Computed values

C6H8Al2O4 (P-1, no. 2), 3 GPa
functional: HSE06+D3(BJ)
volume per atom: 8.5 Å^3/atom

MgSn2P2 (Cmc21, no. 36)
functional: PBEsol
volume per atom: 23.9 Å^3/atom

Ta4Fe2NiPtSn4 (I-4, no. 82)
functional: AM05
volume per atom: 17.9 Å^3/atom

Ge6SSe2Te3 (C2/m)
functional: PET-MAD-S 1.6 (machine-learned potential)
volume per atom: 24.1 Å^3/atom

Hg7Al (Fm-3m, no. 225)
functional: PET-OMat-S (machine-learned potential)
volume per atom: 26.1 Å^3/atom

TaSn2S2Se4 (C2/m)
functional: r2SCAN+D3(BJ)
volume per atom: 24.4 Å^3/atom

Ir3RuO8 (R-3)
functional: SevenNet-0 (machine-learned potential)
volume per atom: 10.0 Å^3/atom

YRhH6 (R-3m)
functional: r2SCAN
volume per atom: 8.2 Å^3/atom

Zr6C3N (C2, no. 5)
functional: PBEsol
volume per atom: 15.1 Å^3/atom

CoNi4Al5 (P3m1, no. 156), biaxial ε∥ = -1.2%, (0001) plane
functional: PBEsol
volume per atom: 12.3 Å^3/atom

FeB (P-6m2, no. 187)
functional: HSE06
volume per atom: 7.8 Å^3/atom
experiment: FeB (Pnma): volume = 8.23 Å³/atom (300 K, diffraction)

CH7N3O3 (P21/c, no. 14)
functional: HSE06+D3
volume per atom: 8.3 Å^3/atom

In3Ga2P2As3 (R3m)
functional: PET-OMat-S (machine-learned potential)
volume per atom: 26.1 Å^3/atom

YFeGe2 (Cmcm)
functional: PBEsol
volume per atom: 17.4 Å^3/atom

Al2Mo5 (R-3m, no. 166)
functional: PBEsol
volume per atom: 15.2 Å^3/atom

SiC (P3m1, no. 156)
functional: PET-MAD-S 1.6 (machine-learned potential)
volume per atom: 10.4 Å^3/atom
experiment: SiC (R3m): volume = 10.36 Å³/atom (diffraction)